Calculated properties

SnGeO4 in Cmmm, +3% uniaxial strain along [100] / rigid-ion Morse (force field) / volume 11 Å³ per atom
GeSi2O6 in C2 / DFT (r2SCAN) / formation energy -2.6 eV per atom
HfSn2SiO8 in Cmm2, -1.5% uniaxial strain parallel to [010] / DFT (LDA) / theoretical smallest direct gap 1.815 eV
SiGe in P63/mmc / DFT (LDA) / volume 17 Å³ per atom
SiC in R-3m / DFT (r2SCAN) / theoretical smallest direct gap 2.138 eV; vs expt.: SiC (cubic, F-43m): smallest direct gap = 6.0 eV (300 K)
yttrium gallium nitride YGaN2 in P3m1, ε_biax = -2.4% in the (0001) plane / DFT (PBEsol) / energy relative to the unstrained cell 8.818 meV/atom / mean in-plane stress, positive in tension -4.195 GPa
Fe2CoPd intermetallic in P4/mmm / DFT (LDA) / density of states within about 0.4 eV of the Fermi level 0.902 states/eV per atom / spin polarisation near the Fermi level -59.10 % / largest spin moment on one atom 2.869 μB
lithium vanadium selenide Li2VSe2 in P-4m2, +4.5% [001]/[100] shear strain / DFT (PBEsol) / density of states within about 0.2 eV of the Fermi level 0.457 states/eV per atom / spin polarisation near the Fermi level 94.34 % / largest spin moment on one atom 2.482 μB / energy relative to the unstrained cell 0.842 meV/atom / shear stress 0.295 GPa
cadmium lead telluride CdPbTe2 in P3m1 / DFT (LDA) (remark: doubtful) / hole mass (harmonic mean over directions) 0.414 m_e
CdHfMoO6 in P312 / PET-MAD-S 1.6 (machine-learned potential) / shear modulus (Hill average) 45.85 GPa / Young's modulus (Hill average) 122.7 GPa / elastic constant C11 270.7 GPa / elastic constant C12 156.1 GPa / elastic constant C13 73.47 GPa / elastic constant C33 124.1 GPa
hexagonal-diamond Ge in P63/mmc, started as lonsdaleite / DFT (LDA) / bulk modulus 74 GPa; vs expt.: Ge (diamond, Fd-3m): bulk modulus = 75 GPa (single crystal, adiabatic)
indium aluminum phosphide InAlP2 in P3m1, +3% strain along [1-100], no Poisson relaxation / HSE06@PBE / theoretical smallest direct gap 1.885 eV; vs expt.: Al0.5In0.5P (alloy, F-43m): smallest direct gap = 2.61 eV (film, 6e+17 carriers per cm³, p-type cladding layer in laser structure, photoreflectance)
yttrium scandium nitride YSc2N3 in I4/mmm, ε_biax = +0.8% in the (001) plane / DFT (PBEsol) (remark: without LO-TO splitting) / highest zone-center phonon 590 cm⁻¹
platinum cobalt silicide PtCoSi2 in Pmc21, +2.4% strain along [100], no Poisson relaxation / DFT (LDA) / density of states within about 0.2 eV of the Fermi level 0.211 states/eV per atom / energy relative to the unstrained cell 5.762 meV/atom / uniaxial stress, positive in tension 6.131 GPa
BaSr2Ta3O9 in P4/mmm / MACE-MPA-0 (machine-learned potential) / formation energy -3.0 eV per atom
Co2Ga intermetallic in Cmmm / DFT (PBEsol) / magnetic moment 0.0 μB per atom
Si2GeSn in Pmm2, ε_biax = -0.8% in the (001) plane / DFT (PBE) / volume 24 Å³ per atom
potassium lanthanum zirconium oxide KLaZr2O6 in Fm-3m / SevenNet-l3i5 (machine-learned potential) / energy relative to the Pmma structure 129.0 meV/atom
hexagonal ZnSe / DFT (PBE) / bulk modulus 57 GPa; vs expt.: ZnSe (zincblende, F-43m): bulk modulus = 62 GPa (ultrasonic)
scandium oxide Sc2O3 in R-3c, -1% uniaxial strain parallel to [0001] / hybrid DFT (HSE06) / theoretical smallest direct gap 6.230 eV; vs expt.: unstrained Sc2O3 (bixbyite, Ia-3): band gap = 6.3 eV
SnSi7C5Ge3 in Pm / DFT (LDA) (remark: doubtful: it includes the strain energy of another functional's geometry) / formation energy 0.4 eV per atom
β-CsCl, pressure: 2 GPa / DFT (r2SCAN) / lattice constant a 6.762 Å / density 3.616 g/cm³ / mean distance to the nearest neighbour 3.381 Å / shortest distance from Cl to its first shell of neighbours 3.381 Å / longest distance from Cl to its first shell of neighbours 3.381 Å / change in volume -9.957 %; vs expt.: CsCl (halite type, Fm-3m) at ambient pressure: density = 3.23 g/cm³ (high-temperature phase); CsCl (rock-salt, Fm-3m) at ambient pressure: a = 7.034 Å
CdAg intermetallic in Pm-3m, with the lattice vectors of MgAg / DFT (LDA) (remark: without LO-TO splitting) / highest zone-center phonon 157 cm⁻¹
platinum arsenide PtAs2 in P-3m1 / DFT (LDA) / density of states within about 0.2 eV of the Fermi level 0.417 states/eV per atom / mean Fermi velocity 10.37 10⁵ m/s
tin molybdenum sulfide SnMoS4 in P-6m2 / rVV10 / formation energy -0.5 eV per atom
Au2In intermetallic in P63/mmc / PW91 (remark: doubtful: it includes the strain energy of another functional's geometry) / formation energy -0.1 eV per atom
B-Ta2O5, pressure: 2 GPa / DFT (r2SCAN) / longest distance from Ta to its first shell of neighbours 2.147 Å / change in volume -1.508 %
alpha-GeSe in Pnma, -0.75% uniaxial strain parallel to [001] / GW (G0W0 from PBE) / theoretical band gap 1.1 eV; vs expt.: unstrained GeSe (Pnma): band gap = 1.2 eV (optical)
Si in P63/mmc / PET-OMAD-S (machine-learned potential) (remark: without LO-TO splitting) / highest zone-center phonon 260 cm⁻¹; vs expt.: Si (diamond cubic, Fd-3m): highest zone-centre phonon = 520 cm⁻¹ (single crystal, micro-Raman)
lanthanum titanium nickel sulfide La2TiNiS6 in Fm-3m / DFT (PBEsol) / volume 19 Å³ per atom
niobium ruthenium oxide NbRuO4 in Cmmm, biaxially strained by +1% in the (010) plane, cell otherwise fixed / DFT (PBEsol) / density of states within about 0.2 eV of the Fermi level 0.704 states/eV per atom / energy relative to the unstrained cell 4.391 meV/atom / mean in-plane stress, positive in tension 6.733 GPa
strontium cadmium zinc arsenide SrCdZnAs2 in P3m1, ε_biax = +1% in the (0001) plane / DFT (PBEsol) / volume 24 Å³ per atom